Within HSE06, triclinic Zn₈(NH₂)₃(OH)₂F₁₁ (P1) is found to have a calculated band gap of 4.88 eV. Within r2SCAN, RbHf3N4 (P-6m2) is found to have a volume of 13.7 Å³ per atom. monoclinic Pb₅Ti₄O₁₃ (C2) was studied in r²SCAN+rVV10, where its volume equals 13.0 Å³ per atom. a (011̄2)-oriented trigonal NiCuBi₂ surface (P3̄m1) (nonmagnetic calculation) was studied in r2SCAN, where its work function equals 4.31 eV. Within PBEsol, Ti3PtC2 (P63/mmc) is found to have a calculated band gap of 0.00 eV. Within r2SCAN, W7Re2 (I4/mmm) is found to have a net moment of 0.00 μB per atom. Within HSE06, cubic Li₃YN₂ (Ia3̄) is found to have a calculated least direct gap of 3.33 eV, a calculated band gap with spin-orbit coupling of 3.02 eV, a density of 3.24 g/cm³ and an energy above competing phases of 9 meV/atom. hexagonal Cd₂Ti₄N₃ (P6̄m2) was studied in r2SCAN, where its volume equals 12.7 Å³ per atom. Within HSE06, orthorhombic ordered CdTe₀.₇₅Se₀.₂₅ (Pmm2) is found to have a calculated least direct gap of 1.39 eV. Within r²SCAN+rVV10, a (0 1 0)-oriented orthorhombic Ta₃SiTe₆ surface (Pnma) is found to have a surface energy of 0.19 J/m². Within r2SCAN, the (0001) surface of Na2MgB4 (R-3m) is found to have a work function of 3.57 eV. Within r2SCAN, Hf2C (P-3m1) is found to have an energy of formation of -0.73 eV per atom. Within r2SCAN, rhombohedral Th₂GeTe (R3̄m) is found to have a density of 9.10 g/cm³, an energy above competing phases of -46 meV/atom, a cohesive energy of 5.69 eV/atom and a states at Fermi level of 0.44 per eV per atom. cubic PbZn₃₁Te₃₂ (P4̄3m) was studied in r²SCAN+rVV10, where its volume equals 28.6 Å³ per atom. Within r2SCAN, hexagonal ScGeV₂N₂ (P6₃/mmc) is found to have a bulk modulus of 169 GPa. TaNbInC (P-3m1) was studied in r2SCAN, where its energy of formation equals -0.44 eV per atom. monoclinic ZrTe₂O₈ (C2/c) was studied in r2SCAN, where its energy of formation equals -1.66 eV per atom. The (11-20) surface of Fe9Zn (R-3m) was studied in r2SCAN, where its work function equals 4.78 eV. Zr3Te8O22 (P-1) was studied in r2SCAN, where its density equals 5.11 g/cm³, its energy above competing phases equals 93 meV/atom and its cohesive energy equals 4.68 eV/atom. Within r²SCAN+D4, monoclinic AgCuSb₂S₄ (P2₁/m) is found to have a mean surface energy of the equilibrium shape of 0.41 J/m², a share of the equilibrium shape on its main form of face of 32 %, a flatness of the equilibrium shape of 1.03, an elongation of the equilibrium shape of 1.15, a sphericity of the equilibrium shape of 0.92 and a formation energy of a 5 nm particle of -0.211 eV per atom. hexagonal ZnSc₂Se₄ (P6₃mc) was studied in HSE06, where its calculated least direct gap equals 1.49 eV and its calculated band gap with spin-orbit coupling equals 1.34 eV. When ZnSc2Se4 (Fd-3m) is measured, the band gap is 1.35 eV (powder, diffuse reflectance). Within r²SCAN+rVV10, SrBe4SnO7 (P63mc) is found to have a lowest optical vibration at Γ of 113 cm⁻¹ and a highest vibration at Γ, with the longitudinal shift of 972 cm⁻¹. rhombohedral RhTi₃Se₆ (R3̄) was studied in r2SCAN, where its energy of formation equals -1.11 eV per atom. Within r²SCAN+rVV10, cubic Sn₃Ge₂₀ (Pm3̄n) is found to have a net moment of 0.00 μB per atom. Within r²SCAN+U, triclinic ordered Cs₃In₀.₅Ga₀.₅Nb₄W₄O₂₄ (P1) is found to have a density of 5.79 g/cm³ and an energy above competing phases of 29 meV/atom. Within r²SCAN+U, an interstitial H atom (Hᵢ) in cubic Mg₃FeO₄ (Pm3̄m) is found to have a binding energy of one added H atom of -3.04 eV, a volume that one added H atom takes up of 6.0 Å³ and a change of the cell's net moment with one H atom added of 1 μB. Co8TaSe18 (R-3m) was studied in r²SCAN+rVV10, where its volume equals 18.6 Å³ per atom. rhombohedral RbBiO₃ (R3̄) was studied in r²SCAN+rVV10, where its density equals 6.28 g/cm³, its energy above competing phases equals -59 meV/atom and its cohesive energy equals 3.67 eV/atom. SrCu2O4 (Fmmm) was studied in HSE06, where its energy of formation equals -1.22 eV per atom. hexagonal RbHf₇N₈ (P6̄m2) was studied in r2SCAN, where its share of the equilibrium shape on its main form of face equals 67 % and its elongation of the equilibrium shape equals 1. HfCo15Ga16 (Fm-3m) was studied in r2SCAN, where its shear modulus equals 71 GPa and its Young's modulus equals 188 GPa. tetragonal PbBiCuO₂S (P4/nmm) was studied in the study of doping limits (r²SCAN+rVV10, against HSE06's band edges), where its p-type doping limit above the valence-band top equals 0.08 eV and its n-type doping limit below the conduction-band bottom equals 0.58 eV.